At the PET-OMAD-S (machine-learned potential) level, Cd2SSe (P63mc) shows a mean lattice thermal conductivity at 300 K of 6.540 W/(m K), a lattice thermal conductivity across the c axis at 300 K of 6.884 W/(m K), a lattice thermal conductivity along the c axis at 300 K of 5.853 W/(m K) and a mean lattice thermal conductivity at 300 K with a single isotope of each element of 6.712 W/(m K). According to PET-MAD-S 1.6+D3(BJ) (machine-learned potential), hexagonal La2O3 (P-3m1) (+2.4% shear strain between [0001] and [11-20]) has a mean lattice thermal conductivity at 300 K of 3.728 W/(m K), a lattice thermal conductivity across the c axis at 300 K of 3.956 W/(m K), a lattice thermal conductivity along the c axis at 300 K of 3.271 W/(m K) and a mean lattice thermal conductivity at 300 K with a single isotope of each element of 3.729 W/(m K). At the PET-MAD-S 1.6 (machine-learned potential) level, B$_2$NP (I-42d) (external pressure of 1.5 GPa) shows a mean lattice thermal conductivity at 300 K of 182.7 W/(m K), a lattice thermal conductivity across the c axis at 300 K of 191.0 W/(m K), a lattice thermal conductivity along the c axis at 300 K of 166.2 W/(m K) and a mean lattice thermal conductivity at 300 K with a single isotope of each element of 195.3 W/(m K). At the PET-OMat-S (machine-learned potential) level, ordered Ga$_{0.6}$Al$_{0.4}$P (I-4m2) shows a mean lattice thermal conductivity at 300 K of 37.46 W/(m K), a lattice thermal conductivity across the c axis at 300 K of 44.06 W/(m K) and a mean lattice thermal conductivity at 300 K with a single isotope of each element of 38.37 W/(m K). According to PET-OMAD-S (machine-learned potential), zincblende tin carbide has a mean lattice thermal conductivity at 300 K of 143.9 W/(m K) and a mean lattice thermal conductivity at 300 K with a single isotope of each element of 255.2 W/(m K). According to r2SCAN, α-cristobalite germanium dioxide (P4$_1$2$_1$2) (remark: doubtful) has a mean lattice thermal conductivity at 300 K of 6.985 W/(m K), a lattice thermal conductivity along the c axis at 300 K of 9.233 W/(m K) and a mean lattice thermal conductivity at 300 K with a single isotope of each element of 7.042 W/(m K). Experimentally, GeO2 (P42/mnm) has a thermal conductivity of 52.9 W/(m K) (film, 1100 nm, along c, 300 K, time-domain thermoreflectance). According to PET-OMAD-S (machine-learned potential), ordered AlP$_{0.6}$As$_{0.4}$ (Imm2) (external pressure of 4 GPa) has a mean lattice thermal conductivity at 300 K of 31.54 W/(m K) and a mean lattice thermal conductivity at 300 K with a single isotope of each element of 31.54 W/(m K). At the PET-MAD-S 1.6 (machine-learned potential) level, SiGe (Iba2) (remark: metallic, and in good metals electrons carry most of the heat; the lattice part leaves out scattering by electrons, so may be too high) shows a mean lattice thermal conductivity at 300 K of 18.38 W/(m K) and a mean lattice thermal conductivity at 300 K with a single isotope of each element of 19.54 W/(m K).